Computed values

Formula	Symmetry	Case	Theory	Remark	Result	experiment
In5NP3As	Imm2, No. 44	(010) surface, d_slab = 6.1 Å	PBEsol	-	surface formation energy 0.7 J/m^2	-
PtNiGeSi	P4mm	(110) surface, 4.7 Å film	PBE	-	work function Φ 4.9 eV	-
alpha-TiCl3	R-3, No. 148	-	rev-vdW-DF2	-	mean atomic volume 22 Å³/atom	volume = 24.04 Å³/atom (diffraction)
PtSSe	C2/m, No. 12	two-dimensional crystal, 1 monolayer	rev-vdW-DF2	-	E_vac − E_VBM 6.1 eV	-
TiHfCN	P4/mmm	neutral N vacancy, under +0.5% of biaxial strain in the (001) plane (on the ordered crystal's own axes), 32-atom cell, from the pure elements	PET-OMAD-S (machine-learned potential)	-	formation energy 4.1 eV	-
LiBeIrCu	F-43m	(110) surface, 3.9 Å film	PBEsol	-	work function Φ 3.9 eV	-
GaBNSb	P3m1, No. 156	(11-20) surface, d_slab = 5.2 Å	vdW-DF-cx	doubtful: it includes the strain energy of another functional's geometry	surface formation energy 0.5 J/m^2	-
ordered Mg0.375Zn0.625O	Cm, No. 8	Al_Zn (site 2 of 4), 1 out of 10	PET-OMat-S+D3(BJ) (machine-learned potential)	-	ΔE_sub -2.5 eV	-
MnS2	Pa-3, No. 205	neutral V_S, supercell size: 24 atoms	PBEsol	-	DOS within ~0.4 eV of EF 0.785 states/eV per atom; spin polarisation in the vicinity of the Fermi level -72.92 %; total spin moment ms of the cell 9.925 μ_B; max. atomic spin moment ms 1.581 μ_B	-
ordered PbS0.8Te0.2	I4/m, No. 87	-	LDA	-	calculated energy gap between occupied and unoccupied states 0.024 eV	-
ordered Hf0.5Zr0.5SiO4	I-4m2, No. 119	neutral V_Si (site 2 of 2), supercell size: 36 atoms	PBE	-	total spin moment ms of the cell 4 μ_B; max. atomic spin moment ms 0.760 μ_B	-
wurtzite GaN	P6_3mc, No. 186	neutral H_i, (0001)-oriented, in-plane biaxial strain of +1%, supercell size 36 atoms	PBEsol	-	calculated largest Eg near the Fermi energy 1.807 eV; calculated energy gap between occupied and unoccupied states 0.000 eV	undoped GaN (2H, P63mc): band gap = 3.39 eV (300 K)
GaLuO3	C2/m, No. 12	-	r2SCAN	-	hole effective mass (harmonic mean over directions) 1.270 m₀	-
ordered Cd0.25Hg0.25Zn0.5S	Cm, No. 8	(010) surface, d_slab = 7.9 Å	HSE06@PBE	-	E_vac − E_VBM 6.7 eV	-
alpha-CsCl	-	(110) surface, d_slab = 5.8 Å	revPBE	-	calculated energy gap 4.4 eV	bulk CsCl (Pm-3m): band gap = 8.2 eV
SnTiBa2O6	Fm-3m, No. 225	-	PBEsol	-	static k value 31	-
gamma-InSe	R3m, No. 160	-	vdW-DF-cx	-	mean atomic volume 30 Å³/atom	-
Pb5SnO8	P4_22_12, No. 94	-	MACE-MPA-0 (machine-learned potential)	-	mean atomic volume 19 Å³/atom	-
AuCuSb	Pmm2	(010) surface, 6.3 Å film	r²SCAN+SOC	-	calculated energy gap 0.0 eV	-
AuI	P4_2/ncm, No. 138	two-dimensional crystal, 1 monolayer	LDA	-	electron affinity (EA) 3.3 eV	-
Al2Hf5C3	R-3m, No. 166	-	PBE	-	DOS within ~0.4 eV of EF 0.289 states/eV per atom	-
SnO2	Pbca, No. 61	neutral V_O (site 2 of 2), in the tin-rich limit, using a cell of 48 atoms	PBEsol	-	formation energy 1.3 eV	-
NbZr2SiN2	Cm, No. 8	-	LDA	-	calculated energy gap 0.0 eV	-
Sb2Se3	Pnma, No. 62	two-dimensional crystal, 1 monolayer	PBE+D3(BJ)	-	average nearest-neighbour interatomic distance 2.715 Å; geometric thickness (center to center of the outermost atoms) 6.225 Å; lattice constant a 3.991 Å; lattice parameter b 9.745 Å	-